DFT (PBE) predicts that Yb2NiPb [Amm2] has a heat of formation of -0.25 eV atom⁻¹.

DFT (r2SCAN) gives cubic holmium dihydride a heat of formation of -0.80 eV atom⁻¹. When HoH2 (Fm-3m) is measured, the formation enthalpy is -51.7 kcal/mol (298 K).

hybrid DFT (HSE06) gives Ba$_{2}$AuO$_{2}$I [R$\bar{3}$m, rhombohedral] a heat of formation of -1.98 eV atom⁻¹.

DFT (PBE) gives CrNb$_{2}$Se$_{4}$ [C2/m, monoclinic] a heat of formation of -0.75 eV atom⁻¹.

DFT (r2SCAN) gives MgH(BH4) [F222] a heat of formation of -0.20 eV atom⁻¹.

HSEsol predicts that CsNiCl3-type cesium cadmium bromide has a heat of formation of -1.42 eV atom⁻¹. Experimentally, it has a formation enthalpy of -743 kJ/mol (powder, 298.1 K, solution calorimetry).

DFT (r2SCAN) gives CaMnO3 [I4/mcm] a heat of formation of -2.61 eV atom⁻¹. Experimentally, CaMnO3 (Pnma) has a formation enthalpy of -1238 kJ/mol (powder).

DFT (r2SCAN) gives ThIr$_{2}$B$_{2}$ [I4/mmm, tetragonal] a heat of formation of -0.75 eV atom⁻¹.

DFT (r2SCAN) gives UPS [Pmma, orthorhombic] a heat of formation of -1.49 eV atom⁻¹.

r2SCAN+D4 gives LaCuSe$_{2}$ [P2$_{1}$/c, monoclinic] a heat of formation of -1.55 eV atom⁻¹.

DFT (PBE) gives thortveitite-type manganese pyrophosphate a heat of formation of -1.95 eV atom⁻¹.

r2SCAN+rVV10 gives CsThCl3F2 [Pnma] a heat of formation of -3.11 eV atom⁻¹.

DFT (r2SCAN) gives orthorhombic barium plutonate a heat of formation of -3.34 eV atom⁻¹. Experiment gives it a formation enthalpy of -1661 kJ/mol (a second-law value, by Knudsen-cell mass spectrometry).

DFT (r2SCAN) gives CsK$_{3}$Br$_{4}$ [P$\bar{6}$m2, hexagonal] a heat of formation of -1.91 eV atom⁻¹.

r2SCAN+rVV10 gives Rb$_{9}$I$_{7}$ [Immm, orthorhombic] a heat of formation of -1.45 eV atom⁻¹.

r2SCAN+rVV10 gives delafossite CuRhO2 [R-3m] a heat of formation of -0.82 eV atom⁻¹.

DFT (r2SCAN) predicts that Li4IrOsO7 [P1] has a heat of formation of -1.56 eV atom⁻¹.

hybrid DFT (HSE06) gives RaSiF$_{6}$ [R$\bar{3}$m, rhombohedral] a heat of formation of -3.68 eV atom⁻¹.

r2SCAN+rVV10 gives Sc$_{2}$CI$_{2}$ [R$\bar{3}$m, rhombohedral] a heat of formation of -1.10 eV atom⁻¹.

r2SCAN+rVV10 gives AgBiTe$_{2}$ (silver bismuth telluride) [Fd$\bar{3}$m, cubic] a heat of formation of -0.18 eV atom⁻¹.

DFT (r2SCAN) gives ThNiP [P4/nmm, tetragonal] a heat of formation of -1.01 eV atom⁻¹.

rev-vdW-DF2 gives KPt$_{2}$Se$_{3}$ [R$\bar{3}$m, rhombohedral] a heat of formation of -0.61 eV atom⁻¹.

DFT (r2SCAN) predicts that BaPtSn2Bi [I4mm] has a heat of formation of -0.68 eV atom⁻¹.

DFT (r2SCAN) gives LiMn2O3 [Cmc21] a heat of formation of -1.95 eV atom⁻¹.